Lattice constant c: theory against experiment

Li2AgSn2 (I41/amd)
- lab: 20.182 Å (single crystal, single-crystal X-ray diffraction)
- calculated, PBEsol: 19.8 Å

O3-LiVO2
- lab: 14.87 Å (O3)
- lab: 14.75 Å (layered)
- calculated, HSE06: 14.52 Å
- calculated, LDA: 14.65 Å
- calculated, r2SCAN: 14.56 Å
- calculated, PBE0: 14.51 Å
- calculated, PBE: 14.89 Å

TbNiB4 (I4/mmm)
- lab: 8.54 Å (298 K)
- calculated, PBE: 8.526 Å

Nb3Se4 (P63/m)
- lab: 3.471 Å (Nb3Te4 type)
- calculated, PBEsol: 3.427 Å
- calculated, r2SCAN: 3.475 Å